First-principles data

We ran DD-PBE0 on substitutional Si on the O site in lime (calcium oxide) (1 in 16) (remark: doubtful) and found that its theoretical largest eigenvalue gap in the neighborhood of the Fermi level is 1.687 eV. In experiments on undoped CaO (Fm-3m), the band gap is 7.0 eV.